Relaxed structures from a DFT study of Co on Sb's site in Sb2S3 (Pnma)

They can include metastable forms and reference structures, such as a clean host or a free molecule. Learned potentials proposed many of the starting structures, and made any amorphous part.

A periodic cell (CoS36Sb23, charge +4, net moment 2 μB), relaxed in DD-RSH-CAM with forces of up to 0.14 eV/Å left:
60
Lattice="0 0 -11.2231 0 -11.4668 0 -11.522 0 0" pbc="T T T"
S -8.326 -4.753 -11.164
Sb -4.29 -10.636 -11.055
Sb -1.359 -6.753 -10.772
Sb -5.383 -7.058 -10.464
Sb -9.126 -6.973 -10.379
S -1.567 -9.368 -10.215
S -5.807 -1.405 -10.246
S -2.078 -1.422 -10.231
S -9.776 -1.39 -10.063
S -5.697 -9.297 -9.428
S -9.517 -9.237 -9.366
Sb -3.962 -2.519 -8.988
S -11.252 -6.254 -8.892
Sb -0.191 -2.457 -8.901
S -3.586 -6.444 -8.784
Sb -7.898 -2.455 -8.76
S -7.437 -6.444 -8.633
Sb -11.333 -8.328 -7.385
S -3.968 -0.536 -7.419
S -0.228 -0.478 -7.337
S -7.73 -0.45 -7.343
Sb -3.787 -8.352 -7.246
Sb -7.567 -8.488 -7.059
S -9.658 -3.333 -6.742
S -5.834 -3.438 -6.561
S -2.164 -3.428 -6.489
S -9.565 -7.306 -6.03
S -1.846 -7.141 -6
S -5.629 -7.302 -5.947
Sb -2.071 -1.093 -5.768
Sb -5.967 -1.15 -5.668
Sb -9.736 -1.211 -5.5
Sb -7.799 -4.539 -4.971
Sb -3.963 -4.552 -4.883
Sb -0.145 -4.515 -4.824
S -7.643 -10.041 -4.525
S -0.03 -10.008 -4.545
S -3.633 -9.956 -4.285
S -7.832 -2.3 -3.957
S -0.024 -2.258 -3.895
Sb -1.769 -8.424 -3.784
S -4.165 -2.42 -3.595
Sb -9.546 -8.998 -3.353
S -6.008 -5.364 -3.183
S -9.729 -5.279 -3.217
Sb -5.606 -8.874 -3.139
S -1.945 -5.103 -3.123
S -5.899 -11.013 -1.792
Sb -5.737 -3.35 -1.835
S -9.7 -10.931 -1.697
Sb -2.042 -3.08 -1.565
Sb -9.747 -3.482 -1.526
S -1.655 -9.938 -0.963
S -3.901 -8.303 -1.027
S -7.625 -8.103 -0.886
S -10.868 -7.478 -0.871
S -3.887 -4.287 -0.422
S -0.243 -4.21 -0.224
Sb -7.799 -10.464 -0.102
Co -10.918 -9.764 -0.01

A periodic cell (CoS36Sb23, charge +3, net moment 3 μB), relaxed in DD-RSH-CAM with forces of up to 0.14 eV/Å left:
60
Lattice="0 0 -11.2231 0 -11.4668 0 -11.522 0 0" pbc="T T T"
Sb -7.635 -10.235 -11.151
Sb -3.921 -10.227 -11.166
Co -0.023 -9.797 -10.963
Sb -9.706 -6.895 -10.602
Sb -1.842 -6.891 -10.594
Sb -5.759 -6.869 -10.359
S -9.618 -1.431 -10.156
S -5.773 -1.407 -10.149
S -1.925 -1.44 -10.14
S -5.767 -9.334 -9.609
S -9.694 -9.159 -9.523
S -1.843 -9.145 -9.523
Sb -0.001 -2.579 -8.966
Sb -7.701 -2.528 -8.933
Sb -3.837 -2.536 -8.924
S -0.01 -6.212 -8.759
S -7.574 -6.378 -8.675
S -3.929 -6.4 -8.681
Sb -11.518 -8.302 -7.427
S -11.511 -0.595 -7.395
S -7.686 -0.562 -7.359
S -3.83 -0.566 -7.358
Sb -7.617 -8.298 -7.103
Sb -3.905 -8.327 -7.088
S -9.59 -3.495 -6.62
S -5.759 -3.455 -6.584
S -1.924 -3.493 -6.631
S -1.962 -7.256 -5.927
S -9.55 -7.236 -5.946
S -5.747 -7.282 -5.759
Sb -9.597 -1.24 -5.689
Sb -1.915 -1.244 -5.687
Sb -5.755 -1.221 -5.613
S -0.042 -10.018 -4.851
Sb -11.51 -4.532 -4.809
Sb -7.665 -4.521 -4.835
Sb -3.837 -4.519 -4.836
S -7.79 -10.106 -4.367
S -3.803 -10.102 -4.396
S -3.836 -2.277 -3.855
S -7.669 -2.281 -3.846
S 0.001 -2.297 -3.846
Sb -9.73 -8.799 -3.65
Sb -1.867 -8.806 -3.658
Sb -5.798 -8.931 -3.126
S -9.593 -5.171 -3.091
S -5.756 -5.186 -3.097
S -1.92 -5.17 -3.09
S -10.492 -10.851 -1.771
S -5.771 -10.955 -1.655
S -0.96 -10.966 -1.724
Sb -9.575 -3.188 -1.553
Sb -5.756 -3.213 -1.571
Sb -1.927 -3.198 -1.549
S -7.797 -8.108 -1.066
S -3.746 -8.096 -1.058
S -0.001 -7.73 -0.947
S -7.657 -4.299 -0.308
S -3.844 -4.304 -0.305
S -11.503 -4.228 -0.294

A periodic cell (CoS36Sb23, charge +2), relaxed in DD-RSH-CAM:
60
Lattice="0 0 -11.2231 0 -11.4668 0 -11.522 0 0" pbc="T T T"
Sb -7.632 -10.251 -11.164
Sb -3.897 -10.242 -11.163
Co -11.519 -9.734 -11.127
Sb -9.679 -6.83 -10.585
Sb -1.844 -6.831 -10.57
Sb -5.753 -6.89 -10.408
S -9.626 -1.435 -10.166
S -5.79 -1.42 -10.177
S -1.948 -1.444 -10.163
S -9.817 -9.167 -9.69
S -1.692 -9.162 -9.681
S -5.761 -9.347 -9.624
Sb -7.719 -2.512 -8.927
Sb -3.849 -2.518 -8.923
Sb -0.019 -2.527 -8.925
S -3.914 -6.458 -8.702
S -7.598 -6.448 -8.705
S -11.519 -6.217 -8.746
Sb -11.512 -8.319 -7.399
S -7.688 -0.557 -7.351
S -3.856 -0.561 -7.351
S -0.009 -0.561 -7.371
Sb -7.644 -8.351 -7.094
Sb -3.869 -8.371 -7.082
S -9.6 -3.466 -6.602
S -5.762 -3.45 -6.579
S -1.919 -3.465 -6.606
S -1.945 -7.255 -5.967
S -9.552 -7.244 -5.962
S -5.748 -7.329 -5.815
Sb -9.612 -1.217 -5.654
Sb -5.773 -1.214 -5.619
Sb -1.936 -1.218 -5.65
Sb -7.665 -4.548 -4.854
Sb -3.837 -4.547 -4.854
S -0.03 -9.984 -4.764
Sb -11.511 -4.537 -4.847
S -7.799 -10.099 -4.315
S -3.763 -10.087 -4.345
S -7.682 -2.315 -3.872
S -3.841 -2.312 -3.872
S -0.004 -2.315 -3.862
Sb -9.729 -8.795 -3.53
Sb -1.848 -8.782 -3.539
Sb -5.789 -8.926 -3.114
S -9.59 -5.196 -3.112
S -5.75 -5.219 -3.116
S -1.914 -5.198 -3.112
S -5.759 -10.954 -1.651
S -10.505 -10.768 -1.64
S -1.034 -10.76 -1.626
Sb -9.566 -3.221 -1.578
Sb -5.746 -3.243 -1.589
Sb -1.918 -3.224 -1.577
S -7.767 -8.097 -1.057
S -3.76 -8.093 -1.046
S 0.001 -7.778 -0.899
S -11.497 -4.261 -0.298
S -7.646 -4.307 -0.299
S -3.836 -4.304 -0.298

A periodic cell (CoS36Sb23, charge +2, net moment 2 μB), relaxed in DD-RSH-CAM:
60
Lattice="0 0 -11.2231 0 -11.4668 0 -11.522 0 0" pbc="T T T"
Sb -7.619 -10.245 -11.138
Sb -3.917 -10.242 -11.137
Co -11.508 -9.804 -11.003
Sb -9.704 -6.878 -10.616
Sb -1.828 -6.892 -10.599
Sb -5.756 -6.876 -10.374
S -9.623 -1.427 -10.162
S -5.789 -1.412 -10.176
S -1.956 -1.442 -10.163
S -5.765 -9.342 -9.593
S -9.684 -9.153 -9.535
S -1.818 -9.158 -9.522
Sb -7.715 -2.505 -8.92
Sb -3.854 -2.516 -8.918
Sb -0.021 -2.535 -8.938
S -7.584 -6.397 -8.68
S -3.923 -6.42 -8.687
S -11.52 -6.234 -8.746
Sb -11.513 -8.329 -7.424
S -3.859 -0.556 -7.353
S -0.01 -0.565 -7.381
S -7.687 -0.548 -7.35
Sb -7.614 -8.316 -7.099
Sb -3.89 -8.347 -7.09
S -9.598 -3.465 -6.604
S -1.923 -3.465 -6.611
S -5.764 -3.445 -6.58
S -1.955 -7.259 -5.948
S -9.54 -7.246 -5.938
S -5.739 -7.298 -5.776
Sb -9.611 -1.214 -5.663
Sb -1.938 -1.216 -5.661
Sb -5.775 -1.213 -5.614
S -0.03 -9.999 -4.824
Sb -11.512 -4.538 -4.844
Sb -7.658 -4.533 -4.847
Sb -3.844 -4.531 -4.847
S -7.78 -10.104 -4.35
S -3.781 -10.093 -4.375
S -7.681 -2.297 -3.87
S -3.843 -2.294 -3.871
S -0.005 -2.315 -3.865
Sb -9.716 -8.776 -3.648
Sb -1.854 -8.77 -3.648
Sb -5.786 -8.92 -3.125
S -9.588 -5.181 -3.109
S -5.751 -5.212 -3.108
S -1.918 -5.184 -3.111
S -10.539 -10.908 -1.75
S -5.758 -10.948 -1.651
S -1.013 -10.886 -1.735
Sb -9.559 -3.211 -1.566
Sb -5.746 -3.237 -1.583
Sb -1.925 -3.218 -1.564
S -7.784 -8.116 -1.058
S -3.739 -8.115 -1.046
S -11.52 -7.708 -0.953
S -7.646 -4.306 -0.293
S -3.838 -4.308 -0.29
S -11.497 -4.216 -0.281

A periodic cell (CoS36Sb23, charge +1, net moment 1 μB), relaxed in DD-RSH-CAM with forces of up to 0.12 eV/Å left:
60
Lattice="0 0 -11.2231 0 -11.4668 0 -11.522 0 0" pbc="T T T"
Sb -3.657 -10.226 -11.162
Sb -1.807 -6.843 -10.59
Sb -5.672 -6.968 -10.495
Sb -9.643 -7.462 -10.295
S -9.599 -1.457 -10.16
S -5.795 -1.44 -10.164
S -1.958 -1.387 -10.161
S -1.756 -9.183 -9.737
S -9.858 -9.685 -9.55
S -5.705 -9.165 -9.444
S -7.937 -6.419 -8.88
Sb -7.689 -2.554 -8.918
Sb -3.857 -2.49 -8.903
Sb -0.031 -2.495 -8.926
S -11.399 -6.395 -8.837
S -3.799 -6.265 -8.776
S -7.689 -0.573 -7.367
S -3.851 -0.519 -7.358
S -0.013 -0.537 -7.355
Sb -3.88 -8.263 -7.342
Sb -7.746 -8.422 -7.089
Sb -0.037 -8.35 -7.037
S -9.613 -3.443 -6.599
S -5.74 -3.433 -6.592
S -1.928 -3.432 -6.596
S -5.845 -7.199 -6.098
S -1.907 -7.131 -6.004
S -9.624 -7.213 -5.914
Sb -9.61 -1.201 -5.64
Sb -5.78 -1.193 -5.631
Sb -1.928 -1.191 -5.634
Sb -11.516 -4.521 -4.832
Sb -7.67 -4.532 -4.838
Sb -3.808 -4.525 -4.838
S -7.715 -9.992 -4.603
S -0.044 -9.989 -4.565
S -3.808 -9.949 -4.463
S -7.675 -2.282 -3.888
S -3.851 -2.282 -3.884
S -0.007 -2.272 -3.873
Sb -9.619 -8.947 -3.297
Sb -5.773 -8.933 -3.265
Sb -1.914 -8.895 -3.235
S -5.752 -5.179 -3.114
S -9.589 -5.147 -3.117
S -1.91 -5.14 -3.088
S -5.852 -10.898 -1.802
S -9.758 -10.873 -1.672
S -1.713 -10.772 -1.614
Sb -9.578 -3.166 -1.571
Sb -5.753 -3.212 -1.56
Sb -1.918 -3.131 -1.581
S -3.869 -8.006 -1.024
S -11.222 -7.564 -0.917
S -7.814 -8.043 -0.837
S -7.676 -4.291 -0.32
S -3.814 -4.255 -0.309
S -0.003 -4.158 -0.294
Sb -7.76 -10.45 -0.114
Co -11.497 -9.97 -0.146

A periodic cell (CoS36Sb23, charge +1, net moment 3 μB), relaxed in DD-RSH-CAM with forces of up to 0.10 eV/Å left:
60
Lattice="0 0 -11.2231 0 -11.4668 0 -11.522 0 0" pbc="T T T"
Sb -3.653 -10.223 -11.165
Sb -1.808 -6.836 -10.555
Sb -5.669 -6.963 -10.497
Sb -9.622 -7.463 -10.269
S -9.61 -1.453 -10.163
S -5.799 -1.446 -10.164
S -1.96 -1.379 -10.163
S -1.791 -9.163 -9.691
S -9.819 -9.679 -9.502
S -5.701 -9.154 -9.436
S -7.932 -6.409 -8.866
Sb -7.695 -2.553 -8.919
Sb -3.859 -2.488 -8.904
Sb -0.039 -2.494 -8.926
S -11.394 -6.394 -8.829
S -3.793 -6.248 -8.777
S -7.692 -0.575 -7.368
S -3.856 -0.516 -7.359
S -0.017 -0.537 -7.355
Sb -3.88 -8.26 -7.348
Sb -7.732 -8.415 -7.096
Sb -0.039 -8.354 -7.019
S -9.618 -3.441 -6.601
S -5.746 -3.436 -6.597
S -1.932 -3.432 -6.596
S -5.835 -7.182 -6.101
S -1.908 -7.129 -5.995
S -9.617 -7.214 -5.908
Sb -9.612 -1.2 -5.64
Sb -5.781 -1.196 -5.633
Sb -1.935 -1.192 -5.632
Sb -7.676 -4.533 -4.84
Sb -3.816 -4.526 -4.842
Sb -0.002 -4.52 -4.834
S -7.706 -9.986 -4.626
S -0.043 -9.989 -4.57
S -3.822 -9.948 -4.482
S -7.681 -2.284 -3.889
S -3.855 -2.284 -3.886
S -0.011 -2.271 -3.873
Sb -9.601 -8.955 -3.312
Sb -5.771 -8.939 -3.256
Sb -1.928 -8.898 -3.255
S -5.756 -5.18 -3.116
S -9.594 -5.146 -3.12
S -1.916 -5.14 -3.09
S -5.844 -10.91 -1.808
S -9.691 -10.904 -1.721
S -1.762 -10.79 -1.648
Sb -9.583 -3.169 -1.576
Sb -5.76 -3.213 -1.559
Sb -1.923 -3.13 -1.582
S -3.876 -8.003 -1.021
S -11.22 -7.574 -0.901
S -7.814 -8.052 -0.826
S -7.681 -4.288 -0.322
S -3.817 -4.254 -0.309
S -0.009 -4.16 -0.295
Co -11.473 -9.968 -0.165
Sb -7.741 -10.464 -0.119

A periodic cell (CoS36Sb23), relaxed in DD-RSH-CAM:
60
Lattice="0 0 -11.2231 0 -11.4668 0 -11.522 0 0" pbc="T T T"
Sb -3.687 -10.292 -11.217
Sb -9.645 -6.874 -10.619
Sb -1.865 -6.882 -10.609
Sb -5.754 -6.989 -10.456
S -5.789 -1.474 -10.142
S -9.615 -1.433 -10.142
S -1.966 -1.449 -10.136
S -9.875 -9.222 -9.811
S -1.634 -9.222 -9.801
S -5.772 -9.197 -9.429
Sb -3.871 -2.558 -8.899
Sb -7.704 -2.549 -8.909
Sb -0.023 -2.513 -8.895
S -3.775 -6.365 -8.76
S -11.511 -6.277 -8.808
S -7.745 -6.347 -8.765
S -7.692 -0.574 -7.356
S -3.86 -0.577 -7.355
S -0.011 -0.55 -7.346
Sb -7.672 -8.295 -7.248
Sb -3.829 -8.309 -7.229
Sb -11.506 -8.212 -7.181
S -5.766 -3.456 -6.586
S -9.609 -3.449 -6.579
S -1.917 -3.449 -6.585
S -5.747 -7.311 -5.977
S -9.583 -7.175 -5.937
S -1.908 -7.176 -5.949
Sb -9.607 -1.192 -5.624
Sb -5.778 -1.209 -5.622
Sb -1.948 -1.194 -5.623
Sb -7.679 -4.556 -4.842
Sb -3.829 -4.556 -4.838
Sb -11.514 -4.542 -4.845
S -3.784 -10.112 -4.46
S -0.014 -9.988 -4.548
S -7.75 -10.108 -4.445
S -7.678 -2.311 -3.876
S -3.853 -2.307 -3.881
S -0.007 -2.301 -3.86
Sb -9.629 -8.915 -3.286
Sb -1.921 -8.921 -3.288
Sb -5.771 -9.081 -3.184
S -9.591 -5.161 -3.097
S -5.753 -5.202 -3.107
S -1.92 -5.161 -3.095
S -5.745 -11.009 -1.686
Sb -9.573 -3.167 -1.586
Sb -5.747 -3.213 -1.579
Sb -1.917 -3.169 -1.579
S -9.914 -10.74 -1.54
S -1.626 -10.742 -1.529
S -11.521 -7.865 -1.088
S -7.66 -8.057 -1.005
S -3.86 -8.052 -0.991
S -7.669 -4.274 -0.319
S -3.819 -4.275 -0.315
S -11.501 -4.222 -0.325
Co -0.001 -9.833 -0.13
Sb -7.847 -10.292 0.001

A periodic cell (CoS36Sb23, net moment 2 μB), relaxed in DD-RSH-CAM with forces of up to 0.10 eV/Å left:
60
Lattice="0 0 -11.2231 0 -11.4668 0 -11.522 0 0" pbc="T T T"
Sb -7.811 -10.265 -11.209
Sb -9.695 -6.913 -10.652
Sb -1.916 -7.096 -10.536
Sb -5.795 -6.919 -10.364
S -9.619 -1.409 -10.157
S -5.77 -1.462 -10.14
S -1.954 -1.443 -10.141
S -9.746 -9.175 -9.661
S -1.78 -9.323 -9.602
S -5.776 -9.151 -9.408
Sb -7.704 -2.513 -8.903
Sb -3.857 -2.548 -8.889
Sb -0.01 -2.512 -8.925
S -0.089 -6.287 -8.84
S -7.683 -6.253 -8.734
S -3.77 -6.331 -8.739
S -0.001 -0.552 -7.351
S -7.694 -0.543 -7.355
Sb -7.67 -8.246 -7.261
S -3.841 -0.569 -7.348
Sb -3.822 -8.324 -7.195
Sb -11.516 -8.228 -7.193
S -9.594 -3.446 -6.579
S -5.769 -3.435 -6.603
S -1.901 -3.445 -6.589
S -5.728 -7.253 -5.972
S -9.622 -7.117 -5.998
S -1.905 -7.198 -5.934
Sb -9.617 -1.189 -5.634
Sb -5.771 -1.2 -5.613
Sb -1.934 -1.196 -5.624
Sb -3.81 -4.552 -4.852
Sb -11.502 -4.546 -4.841
Sb -7.671 -4.549 -4.849
S -3.837 -10.075 -4.531
S -0.002 -10.057 -4.543
S -7.742 -10.014 -4.509
S -11.512 -2.302 -3.856
S -7.659 -2.31 -3.869
S -3.846 -2.3 -3.897
Sb -1.933 -9.016 -3.264
Sb -9.643 -8.989 -3.244
Sb -5.777 -9.016 -3.243
S -9.577 -5.168 -3.103
S -5.735 -5.204 -3.121
S -1.915 -5.157 -3.117
S -5.762 -10.953 -1.729
S -9.745 -10.871 -1.613
S -1.795 -10.912 -1.625
Sb -9.561 -3.157 -1.612
Sb -5.721 -3.243 -1.572
Sb -1.903 -3.166 -1.59
S -0.096 -7.689 -1.075
S -3.808 -8.061 -0.982
S -7.69 -8.029 -1.009
S -7.65 -4.269 -0.326
S -3.776 -4.309 -0.318
S -11.488 -4.175 -0.32
Co -11.504 -9.921 -0.124
Sb -3.735 -10.351 -0.036

A periodic cell (CoS36Sb23, charge -2, net moment 2 μB), relaxed in DD-RSH-CAM with forces of up to 0.11 eV/Å left:
60
Lattice="0 0 -11.2231 0 -11.4668 0 -11.522 0 0" pbc="T T T"
Sb -3.664 -10.3 -11.218
Sb -9.685 -6.956 -10.716
Sb -1.83 -6.946 -10.702
Sb -5.753 -6.879 -10.309
S -5.79 -1.482 -10.106
S -1.969 -1.458 -10.121
S -9.615 -1.441 -10.126
S -9.708 -9.168 -9.658
S -1.806 -9.157 -9.653
S -5.757 -9.108 -9.357
S -11.514 -6.246 -8.864
Sb -7.714 -2.57 -8.893
Sb -3.868 -2.579 -8.886
Sb -0.025 -2.526 -8.898
S -7.649 -6.204 -8.702
S -3.85 -6.214 -8.705
S -7.708 -0.58 -7.351
S -3.848 -0.585 -7.351
S -0.013 -0.554 -7.355
Sb -11.502 -8.15 -7.259
Sb -7.668 -8.198 -7.267
Sb -3.815 -8.214 -7.266
S -9.621 -3.453 -6.57
S -1.91 -3.451 -6.575
S -5.77 -3.438 -6.586
S -1.866 -7.138 -5.955
S -5.736 -7.284 -5.908
S -9.619 -7.131 -5.948
Sb -9.617 -1.185 -5.616
Sb -5.781 -1.189 -5.609
Sb -1.941 -1.185 -5.619
Sb -11.519 -4.555 -4.832
Sb -7.687 -4.57 -4.85
Sb -3.829 -4.568 -4.842
S -7.731 -10.096 -4.542
S -3.808 -10.103 -4.54
S -0.01 -10.117 -4.526
S -7.684 -2.307 -3.895
S -3.853 -2.302 -3.899
S -0.006 -2.303 -3.853
Sb -9.621 -9.092 -3.216
Sb -5.772 -9.123 -3.214
Sb -1.925 -9.102 -3.214
S -9.579 -5.153 -3.094
S -5.756 -5.168 -3.107
S -1.937 -5.148 -3.093
S -5.758 -11.036 -1.712
S -9.712 -10.968 -1.614
S -1.812 -10.969 -1.602
Sb -5.749 -3.171 -1.574
Sb -9.574 -3.13 -1.602
Sb -1.921 -3.125 -1.595
S -11.515 -7.711 -1.115
S -7.686 -8.093 -1.043
S -3.833 -8.092 -1.035
S -11.507 -4.155 -0.325
S -7.663 -4.246 -0.339
S -3.827 -4.244 -0.336
Co 0 -9.988 -0.153
Sb -7.865 -10.303 -0.007

A periodic cell (CoS36Sb23, charge -2, net moment 2 μB), relaxed in DD-RSH-CAM with forces of up to 0.12 eV/Å left:
60
Lattice="0 0 -11.2231 0 -11.4668 0 -11.522 0 0" pbc="T T T"
Sb -9.667 -6.941 -10.674
Sb -1.84 -6.939 -10.667
Sb -5.746 -6.901 -10.308
S -5.774 -1.465 -10.125
S -9.609 -1.438 -10.141
S -1.953 -1.448 -10.132
S -9.742 -9.196 -9.683
S -1.772 -9.188 -9.689
S -5.76 -9.15 -9.389
Sb -3.868 -2.551 -8.905
Sb -7.722 -2.55 -8.916
Sb -0.022 -2.523 -8.922
S -11.511 -6.257 -8.83
S -7.663 -6.254 -8.704
S -3.824 -6.274 -8.706
S -7.709 -0.581 -7.362
S -3.856 -0.575 -7.359
S -0.012 -0.566 -7.36
Sb -11.498 -8.176 -7.228
Sb -7.652 -8.233 -7.225
Sb -3.81 -8.249 -7.208
S -9.617 -3.47 -6.564
S -5.771 -3.455 -6.587
S -1.911 -3.46 -6.577
S -5.74 -7.277 -5.907
S -9.614 -7.161 -5.93
S -1.894 -7.163 -5.934
Sb -9.62 -1.2 -5.623
Sb -5.78 -1.205 -5.618
Sb -1.944 -1.193 -5.628
Sb -11.515 -4.552 -4.838
Sb -7.682 -4.56 -4.841
Sb -3.832 -4.551 -4.837
S -0.004 -10.085 -4.551
S -7.721 -10.091 -4.527
S -3.807 -10.098 -4.529
S -7.682 -2.298 -3.888
S -3.855 -2.283 -3.897
S -0.007 -2.297 -3.859
Sb -9.637 -9.038 -3.273
Sb -1.937 -9.049 -3.268
Sb -5.794 -9.073 -3.237
S -9.581 -5.159 -3.092
S -5.749 -5.171 -3.098
S -1.937 -5.144 -3.088
S -5.76 -10.996 -1.718
S -9.726 -10.913 -1.613
S -1.802 -10.919 -1.603
Sb -9.575 -3.163 -1.576
Sb -1.925 -3.152 -1.565
Sb -5.744 -3.196 -1.545
S -11.506 -7.709 -1.126
S -7.683 -8.07 -1.039
S -3.827 -8.068 -1.033
S -7.676 -4.272 -0.322
S -3.843 -4.27 -0.315
S -11.516 -4.187 -0.321
Co 0.001 -9.924 -0.191
Sb -7.815 -10.288 -0.006
Sb -3.719 -10.29 0

A periodic cell (CoS36Sb23, charge -3, net moment 1 μB), relaxed in DD-RSH-CAM:
60
Lattice="0 0 -11.2231 0 -11.4668 0 -11.522 0 0" pbc="T T T"
Sb -3.551 -10.369 -11.203
S -10.487 -0.829 -10.835
Sb -1.752 -7.028 -10.708
Sb -9.566 -6.976 -10.629
Sb -5.645 -6.973 -10.434
S -2.305 -1.434 -10.215
S -6.055 -1.516 -10.053
S -1.731 -9.281 -9.674
S -9.641 -9.214 -9.671
S -5.708 -9.168 -9.4
Sb -10.997 -2.341 -9.054
Sb -4.059 -2.59 -9.018
S -11.472 -6.31 -8.861
S -7.649 -6.297 -8.798
S -3.734 -6.323 -8.782
Sb -7.917 -2.775 -8.679
Sb -7.589 -8.28 -7.313
Sb -3.77 -8.265 -7.269
S -7.77 -0.698 -7.278
S -3.918 -0.652 -7.3
S -11.393 -0.577 -7.273
Sb -11.444 -8.208 -7.23
S -1.931 -3.528 -6.49
S -5.781 -3.533 -6.391
S -9.595 -3.502 -6.347
S -5.682 -7.244 -6.001
S -1.831 -7.152 -5.977
S -9.541 -7.14 -6.021
Sb -1.987 -1.275 -5.615
Sb -5.767 -1.259 -5.536
Sb -9.624 -1.179 -5.516
S -7.659 -9.973 -4.658
Sb -7.749 -4.587 -4.717
Sb -3.885 -4.572 -4.704
Sb -0.155 -4.585 -4.686
S -11.468 -9.967 -4.551
S -3.744 -10.074 -4.524
S -3.844 -2.278 -3.796
S -7.662 -2.368 -3.683
S -0.068 -2.315 -3.748
Sb -9.521 -8.864 -3.372
Sb -5.705 -9.074 -3.263
Sb -1.868 -8.98 -3.21
S -9.653 -5.201 -2.991
S -5.739 -5.194 -2.943
S -1.978 -5.128 -2.932
S -9.561 -10.821 -1.878
S -5.762 -11.041 -1.813
S -1.711 -10.927 -1.65
Sb -9.689 -3.122 -1.609
Sb -5.829 -3.173 -1.462
Sb -1.965 -3.052 -1.315
S -7.583 -8.061 -1.052
S -3.789 -8.1 -1.054
S -11.458 -7.96 -1.092
S -7.771 -4.201 -0.25
Sb -7.758 -10.352 -0.164
Co -11.337 -10.142 -0.162
S -3.873 -4.298 -0.202
S -11.515 -4.224 -0.232

A periodic cell (CoS36Sb23, charge -3, net moment 3 μB), relaxed in DD-RSH-CAM with forces of up to 0.12 eV/Å left:
60
Lattice="0 0 -11.2231 0 -11.4668 0 -11.522 0 0" pbc="T T T"
S -10.456 -0.879 -10.83
Sb -1.759 -7.017 -10.721
Sb -9.565 -6.972 -10.631
Sb -5.648 -6.963 -10.421
S -2.3 -1.435 -10.214
S -6.045 -1.51 -10.054
S -1.741 -9.276 -9.685
S -9.63 -9.201 -9.65
S -5.711 -9.169 -9.407
Sb -4.056 -2.59 -9.011
Sb -10.965 -2.371 -9.039
S -11.477 -6.312 -8.867
S -7.635 -6.288 -8.786
S -3.75 -6.311 -8.774
Sb -7.897 -2.781 -8.658
Sb -7.593 -8.276 -7.31
Sb -3.775 -8.261 -7.272
S -7.763 -0.695 -7.275
S -11.375 -0.586 -7.279
S -3.915 -0.646 -7.301
Sb -11.451 -8.21 -7.238
S -1.927 -3.534 -6.487
S -5.774 -3.535 -6.385
S -9.579 -3.504 -6.338
S -5.68 -7.244 -5.996
S -1.835 -7.152 -5.979
S -9.548 -7.144 -6.024
Sb -1.981 -1.283 -5.613
Sb -5.759 -1.26 -5.539
Sb -9.617 -1.18 -5.512
S -7.66 -9.971 -4.656
Sb -7.741 -4.587 -4.713
Sb -3.876 -4.576 -4.697
Sb -0.157 -4.587 -4.678
S -11.476 -9.97 -4.558
S -3.761 -10.065 -4.536
S -3.835 -2.277 -3.799
S -0.063 -2.313 -3.753
S -7.654 -2.371 -3.675
Sb -9.529 -8.867 -3.376
Sb -5.713 -9.065 -3.262
Sb -1.88 -8.98 -3.223
S -9.649 -5.205 -2.993
S -5.727 -5.192 -2.934
S -1.977 -5.128 -2.929
S -9.574 -10.83 -1.882
S -5.772 -11.036 -1.817
S -1.758 -10.95 -1.69
Sb -9.689 -3.128 -1.606
Sb -5.824 -3.168 -1.458
Sb -1.959 -3.04 -1.294
S -7.596 -8.066 -1.055
S -3.792 -8.102 -1.062
S -11.459 -7.888 -1.123
Sb -7.764 -10.356 -0.165
S -3.865 -4.295 -0.198
S -11.515 -4.239 -0.235
S -7.766 -4.196 -0.248
Co -11.375 -10.145 -0.148
Sb -3.575 -10.37 0

A periodic cell (CoS36Sb23, charge -4, net moment 2 μB), relaxed in DD-RSH-CAM:
60
Lattice="0 0 -11.2231 0 -11.4668 0 -11.522 0 0" pbc="T T T"
Sb -1.759 -7.024 -10.76
S -10.428 -0.945 -10.835
Sb -9.641 -7.001 -10.718
Sb -5.705 -6.904 -10.354
S -2.272 -1.45 -10.188
S -6.021 -1.502 -10.03
S -9.636 -9.187 -9.659
S -1.81 -9.217 -9.643
S -5.731 -9.133 -9.412
Sb -4.044 -2.598 -8.99
Sb -10.897 -2.453 -9.036
S -11.49 -6.287 -8.896
S -3.807 -6.26 -8.758
S -7.639 -6.243 -8.77
Sb -7.869 -2.796 -8.643
Sb -11.463 -8.196 -7.298
Sb -7.607 -8.249 -7.323
Sb -3.792 -8.244 -7.306
S -7.75 -0.706 -7.27
S -3.886 -0.65 -7.301
S -11.35 -0.643 -7.308
S -1.928 -3.556 -6.478
S -5.756 -3.532 -6.37
S -9.546 -3.525 -6.32
S -5.701 -7.242 -5.974
S -1.837 -7.151 -6.017
S -9.571 -7.136 -6.042
Sb -1.941 -1.301 -5.628
Sb -5.729 -1.271 -5.508
Sb -9.603 -1.195 -5.514
S -7.666 -9.983 -4.685
Sb -7.728 -4.594 -4.67
Sb -3.827 -4.578 -4.679
S -3.767 -10.067 -4.555
S -11.491 -10.03 -4.587
Sb -0.108 -4.614 -4.609
S -3.815 -2.27 -3.793
S -0.058 -2.305 -3.762
S -7.629 -2.353 -3.67
Sb -9.544 -8.922 -3.399
Sb -5.723 -9.074 -3.27
Sb -1.889 -9.037 -3.226
S -9.634 -5.174 -2.958
S -5.716 -5.176 -2.899
S -1.963 -5.112 -2.914
S -9.558 -10.886 -1.93
S -5.763 -11.033 -1.815
S -1.761 -10.965 -1.668
Sb -5.829 -3.131 -1.461
Sb -9.713 -3.011 -1.535
Sb -1.966 -2.964 -1.203
S -7.646 -8.077 -1.094
S -3.791 -8.105 -1.091
S -11.475 -7.909 -1.086
Co -11.335 -10.237 -0.271
S -11.512 -4.241 -0.253
Sb -7.846 -10.353 -0.181
S -3.862 -4.275 -0.193
S -7.784 -4.136 -0.238
Sb -3.576 -10.343 -0.013
